Simulation summary

Crystal; Symmetry; Case; Theory; Computed lowest direct band-gap energy E_dir [eV]; measured
monoclinic zirconia; -; -; HSE06@PBE; 5.661; smallest direct gap = 5.3 eV (monoclinic, electron energy loss spectroscopy)
beta-TaNO; -; -; GGA-PBEsol; 2.082; smallest direct gap = 2.67 eV (powder, optical)
hafnium titanate; P-421m; -; HSE06+D3(BJ); 4.111; -
Mg4CdO5; Immm; -; HSE03; 4.450; -
CdZn4S4Se; R3m; +1.5% biaxial strain in the (0001) plane; GGA-PBE; 1.441; -
wurtzite aluminum antimonide; -; -; GGA-PBE; 1.005; AlSb (phase not stated): smallest direct gap = 2.3 eV (298 K, at zone centre)
PtZnO2; P4/nmm; -; WC; 0.786; -
lead zirconate; Amm2; +1.5% uniaxial strain along [010]; HSE06@PBE; 3.956; -
Sr2ZrHfO6; Amm2; at 4 GPa; HSE06@PBE; 5.737; -
MgCdSe2; R3m; -; HSE06@PBE; 2.192; -
tungsten sulfoselenide; P-6m2; +2.4% biaxial strain in the (0001) plane; HSE06@PBE; 1.663; WSeS (alloy, P63/mmc): optical gap = 1.77 eV (1 layer, micro-photoluminescence peak)
KLaAu4O8; I-4; -; HSE06@PBE; 3.281; -
germanium dioxide; Fddd; -; HSE06@PBE; 5.206; GeO2 (rutile, P42/mnm): band gap = 4.6 eV (single crystal, spectroscopic ellipsometry)
ZnGa2Te4; I-4; on the lattice of CdGa2Te4; GGA-PBE; 0.821; unstrained ZnGa2Te4 (defect chalcopyrite, I-4): band gap = 1.35 eV (298 K)
Ba2ZrTiO6; P4/mmm; -; PBE+U; 2.576; -
GaAl2AsSb2; P3m1; -; DFT-LDA; 0.250; -
TiSi2N4; Cc; on the lattice of GeSi2N4; GGA-PBEsol; 1.998; -
K3Cl2Br; I4/mmm; +3% uniaxial strain along [110], other dimensions held; GGA-PBEsol; 4.589; -
ZnCd3S4; Cm; +2% uniaxial strain along [001]; PBE+D3(BJ); 1.399; -
CuBS2; I-42d; -; PW91; 1.763; band gap = 3.61 eV (powder, UV-Vis diffuse reflectance)
W2SSe3; P3m1; -0.75% biaxial strain in the (0001) plane; r2SCAN+SOC; 1.260; -
Ga2InP2As; P3m1; at 6 GPa; GW (G0W0@PBE); 1.323; -
HgZnS2; R3m; -2.4% biaxial strain in the (11-20) plane; WC; 0.347; -
cubic lanthanum aluminate; Pm-3m; -1.5% uniaxial strain along [110]; GGA-PBE; 3.477; unstrained LaAlO3 (R-3c): band gap = 5.6 eV (single crystal, optical measurement)